Q: What does WC give for Co7Mn [Fm-3m]?
A: The net magnetic moment μ is 1.48 μB/atom.

Q: What does PBEsol give for MnSc2TeO8 [Cmmm] (ferromagnetic order)?
A: The net magnetic moment μ is 0.25 μB/atom.

Task: estimate the PBEsol result for MoMnCu6 [P-6m2] (on the lattice of MoMnCo6).
Answer: net magnetic moment μ 0.45 μB/atom

Q: What does PBEsol+SOC give for L12 Pt3Fe [Pm-3m] (-1.6% (001) biaxial strain) (remark: not the ground state)?
A: The net magnetic moment μ is 1.04 μB/atom.
As measured, unstrained Fe0.25Pt0.75 (alloy, Fm-3m) has a saturation moment per atom of 0.94 μB (4.2 K, magnetization).

Q: What does HSE06 give for InCo2MnN [P4/mmm] (uniaxially strained by +0.8% along [001])?
A: The net magnetic moment μ is 1.17 μB/atom.

Task: estimate the r2SCAN result for CoRuCaO6 [P-31m].
Answer: net magnetic moment μ 0.52 μB/atom

Q: What does HSE06 give for MoMn2N [R-3m] (remark: not the ground state)?
A: The net magnetic moment μ is 1.39 μB/atom.

Task: estimate the PBEsol result for TaRuPb2O6 [P4/mmm] (+2% (110) biaxial strain).
Answer: net magnetic moment μ 0.10 μB/atom

Q: What does PBEsol give for YMn2SnSi [I4mm] (+2% uniaxial strain along [110], other dimensions held)?
A: The net magnetic moment μ is 0.00 μB/atom.

Q: What does PBEsol+SOC give for Pd3Fe5Mn2 [P2/m] (remark: doubtful)?
A: The net magnetic moment μ is 0.92 μB/atom.

Task: estimate the PBEsol result for NiPt2Fe3 [P3m1].
Answer: net magnetic moment μ 1.56 μB/atom

Q: What does PBEsol give for Ni2MnAs [P4/mmm] (-1.6% (001) biaxial strain)?
A: The net magnetic moment μ is 0.00 μB/atom.

Q: What does PBEsol give for Mn2InYO7 [Imma]?
A: The net magnetic moment μ is 0.55 μB/atom.

Task: estimate the MVS result for bcc Fe (uniaxially strained by -0.8% along [111]).
Answer: net magnetic moment μ 2.62 μB/atom
Measurements on unstrained Fe (bcc, Im-3m) find a saturation moment per atom of 2.2 μB (0 K).

Task: estimate the r2SCAN result for Ni3Co4Pt [Pmm2].
Answer: net magnetic moment μ 1.27 μB/atom

Task: estimate the HSE06 result for V2CrCN2 [I4/mmm] (lattice parameters set to CrNb2CN2 values) (remark: doubtful).
Answer: net magnetic moment μ 0.05 μB/atom